When Sb substituting for Ge (next to 1 Ge and 3 Sn) in SnSiGe2 (P3m1) (1 in 18) is calculated with DFT (PBEsol), the cell length a is 4.125 Å, the c lattice constant is 6.830 Å, the ⟨d_NN⟩ (dopant site, 4-fold coordination) is 2.734 Å and the volumetric strain based on volume per atom is 1.350 %.
Measurements on Ga2O3 (C2/m) find a volume of 10.44 Å³/atom (273 K, diffraction). When monoclinic Ga₂O₃ is calculated with DFT (PBEsol), the cell volume per atom is 10.6 Å3/atom.
Experiment gives undoped HfO2 (monoclinic, P21/c) a band gap of 5.7 eV. When a neutral Hf interstitial in monoclinic HfO2 (P21/c) (24-atom cell) is calculated with HSE06@PBE, the calculated largest energy gap near the Fermi level is 3.268 eV and the calculated E_gap (HOMO-LUMO) is 0.812 eV.
When the (100) surface of MnP-type ZrTe (Pnma) (11.1 Å film) is calculated with WC, the WF is 4.59 eV.